formula	space group	system	method	remark	result	experiment
CdHg4S5	I-4m2	+3% uniaxial strain along [110]	PBE	-	volume per atom 27.0 Å^3/atom	-
MgZnGeO4	I212121	-	PBEsol+D3	-	computed Eg^dir 2.399 eV	-
Au7Ag	Pmmm	+1.5% uniaxial strain along [001], other dimensions held	PBE	-	total density of states (TDOS) at EF 0.287 states/eV per atom	-
ordered InAl0.5Ga0.5O3	R3	-	PBE	-	C13 85.60 GPa; C33 230.8 GPa; C44 67.80 GPa; Hill-averaged Poisson ratio 0.290; isotropic aggregate VP 6.494 km s⁻¹; aggregate shear-wave velocity VS 3.530 km s⁻¹	-
Sc2InAl3N6	Amm2	on the lattice of Sc2InGa3N6	PBE	-	average nearest-neighbor distance ⟨dNN⟩ 2.079 Å; average distance from the Al site to its 6 nearest neighbors 2.197 Å	-
NbAlN2 (niobium aluminum nitride)	P-6	-	PBEsol	-	density 5.810 g/cm³; average nearest-neighbor distance ⟨dNN⟩ 1.975 Å; lattice parameter a 5.034 Å; lattice constant c 5.779 Å; average first-shell bond length around the Al site 1.981 Å	-
ordered Ta0.5Nb0.5HfGe2	Pmmm	-	PBEsol	-	density 11.07 g/cm³; average nearest-neighbor distance ⟨dNN⟩ 2.660 Å; lattice parameter a 3.746 Å; b lattice parameter 4.826 Å; lattice constant c 7.640 Å; average distance from the Ge site to its 12 nearest neighbors 2.936 Å	-
chromium diboride	P63/mmc	at a pressure of 8 GPa	PBE	-	electronic DOS in a window of about ±0.4 eV centered on the Fermi energy 0.361 states/eV per atom	-
Ba2OsAlSe6 (barium osmium aluminum selenide)	Fm-3m	-	LDA	-	computed band gap Eg 0.00 eV	-
3C-elemental silver	-	-	LDA	-	electronic DOS in a window of about ±0.2 eV centered on the Fermi energy 0.257 states/eV per atom; avg. Fermi velocity vF 14.35 10⁵ m/s	-
rock-salt PbSe	Fm-3m	-	r2SCAN	-	incompressibility 54 GPa	bulk modulus = 54.1 GPa
ordered In0.25Ga0.25Sc0.5N	Pm	-	r2SCAN	-	density 4.931 g/cm³; average nearest-neighbor distance ⟨dNN⟩ 2.037 Å; lattice parameter a 5.332 Å; b lattice parameter 3.460 Å; lattice constant c 6.031 Å; angle β between the conventional lattice vectors a and c 90.09 deg	-
Cu-Pd-Ni-In compound CuPdNiIn	F-43m	-	PBE	-	electronic DOS in a window of about ±0.2 eV centered on the Fermi energy 0.537 states/eV per atom; avg. Fermi velocity vF 5.989 10⁵ m/s	-
Pt3NiGe2Si2	Pm	under biaxial strain of +1.6% in the (010) plane	vdW-DF-cx	-	electronic DOS in a window of about ±0.2 eV centered on the Fermi energy 0.297 states/eV per atom; strain energy per atom 3.665 meV/atom; mean in-plane normal stress in the tension-positive convention 2.439 GPa	-
HgCdSnSe2S2	C2	-	PBEsol	-	density 5.756 g/cm³; average nearest-neighbor distance ⟨dNN⟩ 2.493 Å; lattice parameter a 8.153 Å; b lattice parameter 11.02 Å; lattice constant c 5.842 Å; angle β between the conventional lattice vectors a and c 134.0 deg	-
ordered In0.5Al0.5B2Sb3	Cm	-	PBE	-	density 5.524 g/cm³; average nearest-neighbor distance ⟨dNN⟩ 2.378 Å; lattice parameter a 13.43 Å; b lattice parameter 3.947 Å; lattice constant c 11.52 Å; angle β between the conventional lattice vectors a and c 115.6 deg	-
PbS2O5	P21/c	under biaxial strain of +2% in the (001) plane	PET-OMat-S (machine-learned potential)	-	volume per atom 18.0 Å^3/atom	-
Co-Pd compound Co5Pd	R32	-3% strain applied along the [1-100] axis	PBEsol	-	magnetic moment per atom 1.44 Bohr magnetons per atom	-
bcc calcium metal	-	-	PET-MAD-S 1.6 (machine-learned potential)	-	energy relative to the I4/mmm phase 0.00 meV/atom	-
CoNiAl2	P4/mmm	at 3 GPa	PBEsol	-	volumetric strain -1.581 %	-
BaFeO3 (barium iron oxide)	Pm-3m	-	PBE	-	electronic DOS in a window of about ±0.2 eV centered on the Fermi energy 0.228 states/eV per atom; spin polarization around the Fermi energy -15.08 %; largest on-site spin moment 2.811 μB	-
KYHf2S6	Amm2	-	WC	-	direction-averaged hole mass mh (harmonic mean) 0.809 m₀	-
3R-tungsten disulphide	-	-	LDA	-	E_form -1.03 eV per atom	WS2 (hexagonal, P63/mmc): formation enthalpy = -259.4 kJ/mol (298 K)
Sn3Si4Ge7	R3m	R3m site ordering, fraction of unlike pairs = 29%	MACE-MPA-0 (machine-learned potential)	without LO-TO splitting	highest optical phonon frequency at Γ 312 cm⁻¹	-